First-principles data

crystal  symmetry  measured  theory  incompressibility [GPa]
cubic magnesium selenide (MgSe)  I-43m  MgSe (Fm-3m): bulk modulus 62.8 GPa (powder, energy-dispersive X-ray diffraction under pressure)  r2SCAN+rVV10  37
rhombohedral Mo1 O6 Sc1 Sr3  R-3c  -  r²SCAN  114
orthorhombic Ge1 Si3 Ti2  Pmmn  -  r²SCAN  130
tetragonal Co1 Ir1 Mn4  P4/mmm  -  r²SCAN  138